Within r²SCAN+U, CoMoNi2O6 (#2) is found to have a volume per atom of 10.5 Å^3/atom. Within r²SCAN+U, Cd2FeMgO8Sn2 (#12) is found to have a volume per atom of 12.9 Å^3/atom. PtTiF7 (Ccce) was studied in r²SCAN+rVV10, where its volume per atom equals 14.9 Å^3/atom. CaAg2WS4 (P-1) was studied in r2SCAN, where its volume per atom equals 20.9 Å^3/atom. Within r²SCAN+U, Fe3O6Sc (#8) is found to have a volume per atom of 11.6 Å^3/atom. CCuFe (#6) was studied in r2SCAN, where its volume per atom equals 11.0 Å^3/atom. Within r²SCAN+rVV10, NaSnBr3 (sodium tin bromide) (#161) is found to have a volume per atom of 32.4 Å^3/atom. Within r²SCAN+rVV10, Gd2O5Sn (#55) is found to have a volume per atom of 12.1 Å^3/atom. Ca5GeP2 (#11) was studied in r2SCAN, where its volume per atom equals 26.6 Å^3/atom. FePd6AlB (P4/n) was studied in r2SCAN, where its volume per atom equals 14.0 Å^3/atom. Within r²SCAN+rVV10, Sn2GeAs4 (P-42m) is found to have a volume per atom of 26.1 Å^3/atom. Within r2SCAN, B2Co2MnMo (#11) is found to have a volume per atom of 9.8 Å^3/atom. Sr4CaSi2 (Pnma) was studied in r2SCAN, where its volume per atom equals 34.6 Å^3/atom. Within r2SCAN, NiPdSi (P4/nmm) is found to have a volume per atom of 12.6 Å^3/atom. MoN5Zr3 (#10) was studied in r2SCAN, where its volume per atom equals 11.7 Å^3/atom. CaIrLa2O6 (#11) was studied in r2SCAN, where its volume per atom equals 14.7 Å^3/atom. Within r2SCAN, AuGaO5Pd2 (#47) is found to have a volume per atom of 12.3 Å^3/atom. Mo2O6Sr (#12) was studied in r2SCAN, where its volume per atom equals 14.0 Å^3/atom. Mn3Zn (#123) was studied in r2SCAN, where its volume per atom equals 14.5 Å^3/atom. Within r²SCAN+rVV10, Th3SbAs3 (P-4) is found to have a volume per atom of 26.2 Å^3/atom. Within r²SCANh, P2S6Ti (#43) is found to have a volume per atom of 26.2 Å^3/atom. When it is measured, the volume is 24.13 Å³/atom (diffraction). CoPdSe2 (#131) was studied in PBEsol, where its volume per atom equals 20.0 Å^3/atom. Within r2SCAN, CdMgO3Zn (#169) is found to have a volume per atom of 13.1 Å^3/atom. Within HSE06, BBa2Be2C6CsO18 (#122) is found to have a volume per atom of 13.3 Å^3/atom. LiCu3Ni2Ge2S8 (P2) was studied in r2SCAN, where its volume per atom equals 18.2 Å^3/atom. Within r2SCAN, Ge3In7 (#164) is found to have a volume per atom of 26.4 Å^3/atom. TlNi2Te2 (I4/mmm) was studied in r2SCAN, where its volume per atom equals 23.3 Å^3/atom. Al3Hf2Mn (#166) was studied in r2SCAN, where its volume per atom equals 16.9 Å^3/atom. Within r²SCAN+U, NbO5W (#10) is found to have a volume per atom of 13.6 Å^3/atom. GaPt (#194) was studied in r2SCAN, where its volume per atom equals 16.8 Å^3/atom. MoO2Sc (#11) (non-spin-polarized) was studied in r2SCAN, where its volume per atom equals 13.4 Å^3/atom. Within r²SCAN+rVV10, BiIn2O6Y (#157) is found to have a volume per atom of 14.4 Å^3/atom.